DFT results

Calculations on monoclinic LuZrF<sub>7</sub> (P2<sub>1</sub>) with r²SCAN yield a calculated E<sub>gap</sub> of 6.49 eV.

Calculations on Cd2In2Se5 (C2) with HSE06 yield a calculated E<sub>gap</sub> of 1.63 eV.

With HSE06, we obtain for RbAuCl4 (C2/c) a calculated E<sub>gap</sub> of 3.18 eV. Experimentally, RbAuCl4 (C2/c) has an optical gap of 2.37 eV (layered ABX4 type, monoclinic, powder absorption spectroscopy).

With HSE06, we obtain for orthorhombic CuAlSi<sub>2</sub>As<sub>4</sub> (Pmn2<sub>1</sub>) a calculated E<sub>gap</sub> of 0.72 eV.

Calculations on rhombohedral Ca<sub>4</sub>TiSn<sub>3</sub>O<sub>12</sub> (R-3) with HSE06 yield a calculated E<sub>gap</sub> of 4.97 eV.

With r²SCAN+rVV10, we obtain for CsAg4Sb2 (R-3m) a calculated E<sub>gap</sub> of 0.00 eV.

Calculations on hexagonal CaB<sub>2</sub> (P6/mmm) with r²SCAN+rVV10 yield a calculated E<sub>gap</sub> of 0.00 eV.

With HSE06, we obtain for monoclinic Ta<sub>2</sub>O<sub>5</sub> (C2/m) a calculated E<sub>gap</sub> of 4.82 eV. As measured, Ta2O5 (phase not stated) has a band gap of 4.1 eV (approximate value).

With r²SCANh, we obtain for PbCd16Ge15N32 (P1) a calculated E<sub>gap</sub> of 1.89 eV.

Calculations on tetragonal LiSrMgGaSe<sub>4</sub> (I-4) with HSE06 yield a calculated E<sub>gap</sub> of 3.41 eV.

Calculations on orthorhombic BaBiO<sub>2</sub>(IO<sub>3</sub>) (Cmc2<sub>1</sub>) with HSE06 yield a calculated E<sub>gap</sub> of 3.54 eV.

With r²SCAN, we obtain for hexagonal ScZn<sub>3</sub>As<sub>3</sub> (P6<sub>3</sub>mc) a calculated E<sub>gap</sub> of 0.14 eV.

Calculations on tetragonal ordered Mg<sub>0.2</sub>Zn<sub>0.8</sub>O (P4<sub>2</sub>/m) with HSE06 yield a calculated E<sub>gap</sub> of 2.97 eV. Experiment gives Mg0.2Zn0.8O (wurtzite, P63mc) a band gap of 3.58 eV (film, 300 K, UV-Vis transmittance and reflectance).

With HSE06, we obtain for monoclinic BaMg<sub>3</sub>Al<sub>2</sub>Ge<sub>2</sub>O<sub>10</sub>F<sub>2</sub> (C2) a calculated E<sub>gap</sub> of 6.15 eV.

With HSE06, we obtain for orthorhombic Ca<sub>2</sub>OSe (Pmmm) a calculated E<sub>gap</sub> of 2.64 eV.

Calculations on monoclinic TlInO<sub>2</sub>(OH)<sub>2</sub> (P2<sub>1</sub>/c) with HSE06+D3 yield a calculated E<sub>gap</sub> of 1.92 eV.